Computed values

As measured, unstrained Nb3Sb (Pm-3n) has a volume of 18.19 Å³/atom (diffraction). PET-OMat-S (machine-learned potential) gives Nb3Sb [Pm-3n] (-2% biaxial strain in the (111) plane) a volume of 18.5 Å³/atom.